First-principles data

Measurements on InP (F-43m) find a volume of 25.03 Å³/atom (diffraction).
Task: estimate the HSE06+D3(BJ) result for InP (P4/nmm).
Answer: volume per atom 20.6 Å³ per atom

Task: estimate the DFT-LDA result for Ti4RhPd (P4/mmm, tetragonal) ((001) plane strained biaxially by -1%).
Answer: DOS within ~0.2 eV of E_F 0.710 states/eV per atom

Task: estimate the r2SCAN meta-GGA result for La2PtAg (P4/mmm, tetragonal).
Answer: calculated density 9.265 g/cm3, average nearest-neighbour interatomic distance 3.195 Å, unit-cell parameter a 3.730 Å, c-axis length 7.483 Å and average distance from the La site to its 14 nearest neighbors 3.449 Å

Experiment gives MoRh (phase not stated) a band gap of 0 eV (a metal, no gap).
Q: What does HSE06 hybrid DFT give for B19 MoRh (Pmma)?
A: The calculated band-gap energy is 0.00 eV.

Q: What does DFT (PBEsol) give for Ag4SnSb (P4mm)?
A: The minimum optical phonon frequency ω_min at the Γ point (imaginary modes negative) is 49.35 cm-1, the phonon-limited basal-plane resistivity at 300 K is 11.67 μΩ·cm, the c-axis electron-phonon resistivity at 300 K is 16.95 μΩ·cm, the electron-phonon coupling strength λ is 0.400 and the electronic mean free path at T = 300 K is 10.81 nm.

Task: estimate the r2SCAN+D4 result for AgInSe2 (R-3m).
Answer: DOS within ~0.2 eV of E_F 0.217 states/eV per atom and mean magnitude of the group velocity on the Fermi surface 3.549 10⁵ m/s

Q: What does HSE06 hybrid DFT give for TiMo2Pt (P4_2/mmc, tetragonal)?
A: The calculated band-gap energy is 0.00 eV.

Task: estimate the DFT (PBEsol) result for HfMoGa (I4mm, tetragonal).
Answer: Debye temperature Θ_D from the average sound velocity 324.0 K

Q: What does HISS give for CoPt4Ni (P4/mmm, tetragonal) (+2.25% [100] uniaxial strain, lateral dimensions fixed)?
A: The DOS within ~0.2 eV of E_F is 0.319 states/eV per atom, the spin polarization near E_F is -13.35 %, the highest spin moment of any atom is 2.527 μB, the total energy per atom referenced to zero strain is 8.618 meV atom⁻¹ and the axial stress under uniaxial loading (tensile positive) is 8.416 GPa.

Q: What does DFT-LDA give for CaNiRuGe2 (I-4m2, tetragonal)?
A: The volume per atom is 16.5 Å³ per atom.

Q: What does DFT-LDA give for SrHfAu2 (P4/mmm, tetragonal) (in the unit cell of SrHfPd2) (remark: doubtful)?
A: The mean magnitude of the group velocity on the Fermi surface is 4.025 10⁵ m/s.

Task: estimate the PET-OMat-S (machine-learned potential) result for KLaS2 (R-3m) (+3% uniaxial strain along [1-100], other dimensions held).
Answer: minimum optical phonon frequency ω_min at the Γ point (imaginary modes negative) 78.54 cm-1

Q: What does GW (G₀W₀@r2SCAN) give for Ba2Ca2SiGeO8 (Pm, monoclinic)?
A: The calculated band-gap energy is 6.31 eV.

Q: What does MACE-MPA-0 (machine-learned potential) give for AgSbAs2 (I-42d, tetragonal)?
A: The volume per atom is 27.9 Å³ per atom.

Q: What does DFT (PBEsol) give for CdPbAs2 (P-4m2, tetragonal)?
A: The bulk modulus B is 49 GPa.

Q: What does rVV10 give for bromine (P2_1/c, monoclinic)?
A: The calculated min. direct gap is 1.066 eV.

Task: estimate the HSE06 hybrid DFT result for Zn7Se4S2Te (Cm) (+5.4% shear strain between [001] and [010]).
Answer: average nearest-neighbour interatomic distance 2.408 Å, min. Zn–1NN distance 2.347 Å and largest Zn–ligand distance in the first coordination shell 2.636 Å

Task: estimate the DFT (PBEsol) result for ScAlO3 (P21/m) (-3% biaxial strain in the (100) plane).
Answer: calculated band-gap energy 4.84 eV

Task: estimate the HSE06 hybrid DFT result for AuAg3 (I4/mmm, tetragonal) ((001) plane strained biaxially by -1%).
Answer: DOS within ~0.2 eV of E_F 0.224 states/eV per atom, mean magnitude of the group velocity on the Fermi surface 15.02 10⁵ m/s, total energy per atom referenced to zero strain 0.856 meV atom⁻¹ and mean in-plane stress (negative in compression) -0.910 GPa

Experimentally, BaNi2As2 (I4/mmm) has a resistivity of 70 μΩ cm (in the basal plane, 295 K, four-probe). Experimentally, BaNi2As2 (I4/mmm) has a resistivity of 50 μΩ cm (single crystal, in the basal plane, 300 K, dc resistivity).
Q: What does r2SCAN meta-GGA give for BaNi2As2 (P-3m1, trigonal)?
A: The phonon-limited basal-plane resistivity at 300 K is 16.47 μΩ·cm, the c-axis electron-phonon resistivity at 300 K is 28.58 μΩ·cm, the electron-phonon coupling strength λ is 0.320 and the electronic mean free path at T = 300 K is 7.548 nm.

As measured, BN (hexagonal (h-BN), P63/mmc) has a smallest direct gap of 6.45 eV (film, doped, 300 K, photocurrent excitation spectroscopy).
Q: What does rVV10 give for h-BN (P63/mmc) (+3% shear strain between [0001] and [1-100])?
A: The calculated min. direct gap is 4.466 eV.

Task: estimate the HSE06 hybrid DFT result for SrCaNI (R-3m, rhombohedral).
Answer: minimum optical phonon frequency ω_min at the Γ point (imaginary modes negative) 47.36 cm-1

Q: What does DFT (PBEsol) give for LiScAlBiO6 (R3) (+3% uniaxial strain along [1-100], other dimensions held)?
A: The calculated band-gap energy is 1.17 eV.

Task: estimate the r2SCAN+SOC result for ReRh2 (Cmcm, orthorhombic) ((010) plane strained biaxially by -1%).
Answer: volume per atom 13.7 Å³ per atom

Task: estimate the r2SCAN+rVV10 result for Ba4FeCoO6 (C2/m, monoclinic).
Answer: volume per atom 16.8 Å³ per atom

Q: What does DFT (PBEsol) give for CaMg6Y (P-6m2, hexagonal)?
A: The volume per atom is 25.3 Å³ per atom.

Task: estimate the HSE06 hybrid DFT result for KNaAu2S2 (Amm2, orthorhombic).
Answer: volume per atom 27.1 Å³ per atom

Q: What does HSE06 hybrid DFT give for CaMgScIn (F-43m)?
A: The calculated band-gap energy is 0.00 eV.

Task: estimate the DFT (PBEsol) result for Cd3HgSTe3 (P3m1, trigonal) (under uniaxial strain of -1% in the [11-20] direction).
Answer: minimum optical phonon frequency ω_min at the Γ point (imaginary modes negative) 19.58 cm-1

Q: What does WC give for PdNi2Al (P4/mmm, tetragonal) (at 7.5 GPa)?
A: The DOS within ~0.2 eV of E_F is 0.872 states/eV per atom, the mean magnitude of the group velocity on the Fermi surface is 2.639 10⁵ m/s, the spin polarization near E_F is -39.98 % and the highest spin moment of any atom is 0.291 μB.

Q: What does BEEF-vdW give for MgLa2O4 (Imma, orthorhombic) (remark: doubtful)?
A: The orientationally averaged effective hole mass (harmonic average) is 1.348 mₑ.

Q: What does HSE06 hybrid DFT give for VPd3 (Pm-3m)?
A: The DOS within ~0.4 eV of E_F is 0.790 states/eV per atom, the spin polarization near E_F is 31.40 % and the highest spin moment of any atom is 2.229 μB.